First-principles data

PBEsol run on monoclinic silver(100) slab in #12, 7.3 Å film (remark: doubtful: it includes the strain energy of another functional's geometry) finished: surface energy σ = 1.17 J/m2 [observed: Ag (Fm-3m): mean surface energy 1.14 J/m²]
PBEsol run on trigonal Ca3Ag3As2P in #157, Ag_{i} (q = 0) center, 27-atom cell, from the pure elements finished: ΔEf = 3.29 eV
PBE run on trigonal vanadium diselenide in #164, sheet, 1 layer finished: E_vac − EF = 4.88 eV [observed: VSe2 (P-3m1): work function 5 eV (film, 1 layer, 300 K, synchrotron photoemission)]
r2SCAN run on tetragonal Hf2Ga(101) slab in #140, 10.4 Å film finished: E_vac − EF = 3.71 eV
PBE+D3(BJ) run on trigonal SnSSe in #156 finished: a-axis lattice constant = 3.749 Å, cell length c = 17.69 Å, density = 5.316 g/cm^3, mean distance to the closest neighbouring atom = 2.639 Å, average spacing between neighboring layers = 5.896 Å
r2SCAN run on monoclinic SnGe3Si2N8 in #6, Sn_{Ge} (q = 0) center (site 3 of 3), 28-atom cell, from the pure elements (remark: doubtful: it includes the strain energy of another functional's geometry) finished: ΔEf = 1.53 eV
PBE run on tetragonal WMoC in #119, H_{i} (q = 0) center, 30-atom cell, from the pure elements finished: ΔEf = 0.05 eV
LAK run on trigonal Al2AsP(11-20) slab in #156, 7.9 Å film finished: electron affinity (EA) = 3.62 eV
PET-OMAD-S (machine-learned potential) run on rhombohedral Hg4CdSeTe4(11-20) slab in #160, 9.1 Å film finished: surface energy σ = 0.16 J/m2
SevenNet-0 (machine-learned potential) run on orthorhombic TiMo(010) slab in #65, 11.7 Å film finished: surface energy σ = 2.34 J/m2
HSE06 run on monoclinic SnHf2SiO8 in #6 finished: calculated bandgap = 4.57 eV
revPBE+D3 run on layered hexagonal aluminum nitride(10-10) slab, 8.6 Å film (remark: doubtful: it includes the strain energy of another functional's geometry) finished: surface energy σ = 2.48 J/m2
PBE run on brezinaite (Cr3S4) finished: shortest nearest-neighbor distance = 2.361 Å
rev-vdW-DF2 run on HfS3, sheet finished: electron affinity (EA) = 5.03 eV
MACE-MPA-0 (machine-learned potential) run on r-BN in R3m (remark: doubtful: it includes the strain energy of another functional's geometry) finished: E_f = -1.33 eV atom⁻¹ [observed: formation enthalpy -247.6 kJ/mol (r-BN (rhombohedral), 298 K, derived from measured w-BN to r-BN transformation enthalpy, transformation enthalpy calorimetry)]
PBE+D3 run on AgLiS in Cmcm, (100) surface, 9.0 Å film finished: calculated Eg (direct) = 2.162 eV